Compound	Symmetry	System	lab value	Theory	Remark	Result
wurtzite GaN	P63mc	-	shear modulus = 118 GPa, Young's modulus = 294 GPa, C11 = 390 GPa (wurtzite), C12 = 145 GPa (single crystal, 300 K), C13 = 106 GPa (single crystal, 300 K), C33 = 398 GPa (wurtzite, single crystal, bulk)	PET-OMat-S (machine-learned potential)	-	Voigt–Reuss–Hill shear modulus 117.4 GPa; Hill Young's modulus E_H 286.8 GPa; elastic stiffness c11 341.5 GPa; elastic stiffness c12 105.3 GPa; elastic stiffness c13 70.03 GPa; elastic stiffness c33 368.8 GPa
tetragonal CaPbTe2	No. 123	-	-	PET-OMAD-S (machine-learned potential)	-	softest optical mode frequency at q = 0 (negative if unstable) 28.08 cm^-1
GeSi4C5	R3m	at 3 GPa	-	GFN1-xTB (tight binding)	doubtful: it relaxed to a cell whose proportions differ from the given one's by over 8%	volume per atom 11.5 Å³/atom
orthorhombic CaTiO3	No. 62	-1% biaxial strain in the (001) plane	unstrained CaTiO3 (Pnma): volume = 11.18 Å³/atom (diffraction)	rigid-ion Morse (force field)	-	volume per atom 11.1 Å³/atom
orthorhombic In3PAsSb	No. 44	-	-	revPBE+D3(BJ)	-	bulk modulus 55 GPa
CrAsS4	-	sheet	-	SCAN	not the ground state	valence band maximum below the vacuum level 6.37 eV
stannite-type Cu2ZnSnSe4	-	+1.6% biaxial strain in the (001) plane, other dimensions held	-	SevenNet-0 (machine-learned potential)	-	strain energy E_s 4.212 meV/atom; mean in-plane normal stress in the tension-positive convention 1.707 GPa
trigonal Mg2AsCl	No. 156	-1.2% biaxial strain in the (0001) plane	-	HSE06@PBE	-	calculated bandgap energy 1.91 eV
cubic K2TeBrF6	No. 225	at 2 GPa	-	r2SCAN	-	near-Fermi-level density of states (DOS, window half-width ≈ 0.2 eV) 0.340 states/eV per atom
ErNb	P-6m2	-	-	revPBE	-	net magnetic moment μ 1.32 μB per atom
Cd2SeTe	P3m1	+0.75% biaxial strain in the (0001) plane	-	bond-order (force field)	-	volume per atom 31.0 Å³/atom
3C-SiC	F-43m	at 12 GPa	SiC (3C, F-43m) at ambient pressure: smallest direct gap = 6.0 eV (298 K)	AM05	-	calculated E_g^dir 4.494 eV